[DFT-PBEsol] hexagonal SnZnTi6 [P-6m2], -1% isotropic strain within the (11-20) plane: strain normal to the (11-20) plane = 0.991 %
[DFT-PBE] tetragonal Sn3SeTe2 [I4/mmm], sheared by +3.6% between the [001] and [100] axes: calculated band gap = 0.00 eV
[DFT (r2SCAN)] rhombohedral NaAsVO4 [R-3]: magnetic moment = 0.00 μB/atom
[DFT-PBEsol] 4H-SiC [P63mc], +2.4% uniaxial strain along [1-100] (remark: doubtful: the result may have an error that comes from the set-up or the analysis): electron effective mass = 0.34 m_e [measured: unstrained SiC (4H, P63mc): electron mass 0.36 m_e (300 K)]
[GFN1-xTB (tight binding)] open-framework silicon (Si24) [Cmcm]: volume = 23.7 Å³/atom [measured: Si (Fd-3m): volume 20.02 Å³/atom (298 K, diffraction)]
[DFT-PBEsol] cubic ordered BaZr0.5Hf0.5O3 [Fm-3m], constrained to the Ba2ZrTiO6 lattice: Poisson's ratio (Hill average) = 0.269, longitudinal speed of sound in a polycrystal = 7.012 km/s, transverse speed of sound in a polycrystal = 3.941 km/s, elastic Debye temperature = 546.8 K
[MACE-MPA-0 (machine-learned potential)] cubic manganese [Im-3m]: bulk modulus = 115 GPa [measured: Mn (α, I-43m): bulk modulus 120 GPa]
[SevenNet-0+D3(BJ) (machine-learned potential)] MgZn2O3 [P-3m1]: energy relative to the P2/m order = 0.838 meV/atom
[DFT (r2SCAN)] TaNb4N5 [Amm2], +0.75% biaxial strain in the (001) plane: density of states within about 0.2 eV of the Fermi level = 0.065 states/eV per atom, energy relative to the unstrained cell = 2.839 meV/atom, mean in-plane stress, positive in tension = 5.560 GPa
[SevenNet-0 (machine-learned potential)] Hg2AsBr [R3m]: elastic constant C44 = 1.80 GPa
[SevenNet-0 (machine-learned potential)] orthorhombic AgIrMoW [Pmm2] (remark: doubtful: it relaxed to a cell whose proportions differ from the given one's by over 8%; without LO-TO splitting): highest zone-center phonon = 198 cm-1
[DFT-PBEsol] LaScHf2O7 [C2], -0.8% uniaxial strain along [010]: calculated smallest direct gap = 4.304 eV
[PET-OMAD-S+D3(BJ) (machine-learned potential)] trigonal ordered GaTe0.25Se0.25S0.5 [P3m1], +1% [1-100] uniaxial strain: energy relative to the unstrained cell = 0.570 meV/atom, uniaxial stress, positive in tension = 0.835 GPa
[DFT-PBEsol] alpha-PbO2-type tin dioxide [Pbcn], +2% equibiaxial strain in (010), other strain components zero: energy relative to the unstrained cell = 11.47 meV/atom, mean in-plane stress, positive in tension = 7.821 GPa
[EAM (force field)] double hexagonal close-packed magnesium, initial space group P63/mmc: shear modulus (Hill average) = 18.57 GPa, Young's modulus (Hill average) = 47.80 GPa, elastic constant C11 = 65.97 GPa, elastic constant C12 = 28.35 GPa, elastic constant C13 = 17.57 GPa, elastic constant C33 = 77.30 GPa [measured: Mg (hcp, P63/mmc): shear modulus 17 GPa, Young's modulus 45 GPa (298 K)]
[DFT (r2SCAN)] tetragonal Ga8CuSc2 [P4/mmm]: density = 6.420 g/cm³, mean distance to the nearest neighbour = 2.682 Å, lattice constant a = 4.178 Å, lattice constant c = 10.54 Å, mean distance from the Sc site to its 13 nearest neighbours = 2.927 Å
[MACE-MPA-0 (machine-learned potential)] Cs2SnGeI6 [P4/m]: formation energy = -1.04 eV/atom
[GFN1-xTB (tight binding)] w-BN [P63mc], +1.6% biaxial strain in the (11-20) plane, other dimensions held: calculated band gap = 9.04 eV [measured: unstrained BN (hexagonal, P63/mmc): band gap 5.97 eV (single crystal)]
[DFT-PBEsol] trigonal Ti3Sr2BaO9 [P-3m1], -1% isotropic strain within the (11-20) plane: lattice constant a = 5.510 Å, lattice constant c = 6.715 Å, density = 5.599 g/cm³, mean distance to the nearest neighbour = 2.102 Å, shortest distance from Sr to its first shell of neighbours = 2.704 Å, longest distance from Sr to its first shell of neighbours = 2.789 Å
[MACE-MPA-0 (machine-learned potential)] tetragonal ordered In0.5Ga0.5N [I-42d]: volume = 13.7 Å³/atom
[DFT-PBEsol] monoclinic ordered Zr0.5Hf0.5GeSi [C2], -2.25% [001] uniaxial strain: volume = 16.5 Å³/atom
[optB88-vdW] PtNiCu2 [R3m]: formation energy = -0.02 eV/atom
[DFT-PBE] ScNbO4 [Cmmm], +0.75% uniaxial strain along [100]: energy relative to the unstrained cell = 0.836 meV/atom, uniaxial stress, positive in tension = 3.026 GPa
[DFT-PBEsol] monoclinic ordered CoNiGe0.5Si1.5 [Pm]: formation energy = -0.55 eV/atom
[vdW-DF-cx] trigonal LuYO3 [P3m1], ordered P3m1 structure with 50% unlike-atom pairs (remark: doubtful: it includes the strain energy of another functional's geometry): energy relative to the P3m1 order with 33% unlike pairs = -1.424 meV/atom
[DFT-PBEsol] Al3NPAs [Imm2]: bulk modulus = 102 GPa
[RPBE+D3] tetragonal CuMgPI [P4/mmm]: density of states within about 0.2 eV of the Fermi level = 0.622 states/eV per atom, mean Fermi velocity = 4.153 10⁵ m/s
[DFT-PBEsol] rhombohedral ordered In0.8Al0.2P [R3m]: electron effective mass = 0.08 m_e
[DFT-PBEsol] W3S4Se2, sheet (remark: doubtful): electron affinity = 3.40 eV
[rev-vdW-DF2] monoclinic Bi2SiWO8 [Pm]: density = 6.891 g/cm³, mean distance to the nearest neighbour = 1.803 Å, lattice constant a = 4.914 Å, lattice constant b = 7.197 Å, lattice constant c = 5.210 Å, β of the conventional cell = 97.61 °
[DFT-PBEsol] monoclinic ordered Sr0.5Ba0.5Mg2Sb2 [P2/m]: density = 4.389 g/cm³, mean distance to the nearest neighbour = 2.973 Å, lattice constant a = 7.909 Å, lattice constant b = 4.733 Å, lattice constant c = 8.179 Å, β of the conventional cell = 90.10 °
[MS2] ordered W0.5Mo0.5Te2, two-dimensional crystal: calculated smallest direct gap = 1.084 eV